How well do first-principles methods describe A15 V3Si (Pm-3n)?

Longitudinal speed of sound. Calculations give 6.691 km/s with DFT (r2SCAN), 6.585 km/s with SevenNet-l3i5 (machine-learned potential), 7.109 km/s with PET-OMAD-S (machine-learned potential), 6.531 km/s with DFT-PBEsol and 6.802 km/s with PET-OMat-S (machine-learned potential). In the lab it is 7.12 km/s (by ultrasound) and 7.116 km/s (ultrasonic).

C44. Calculations give 67.9 GPa with DFT-PBE, 78.3 GPa with AM05, 83.3 GPa with revPBE+D3, 55.51 GPa with DFT-PBEsol, 79.9 GPa with DFT (LDA), 72.7 GPa with revTPSS, 64.3 GPa with hybrid DFT (HSE06), 75.1 GPa with r2SCANh, 39.9 GPa with B3LYP, 67.3 GPa with optB86b-vdW, 66.8 GPa with rev-vdW-DF2, 67.6 GPa with vdW-DF3-opt2, 53 GPa with DFT (r2SCAN) and 87.24 GPa with PET-OMat-S (machine-learned potential). In the lab it is 81 GPa (A15).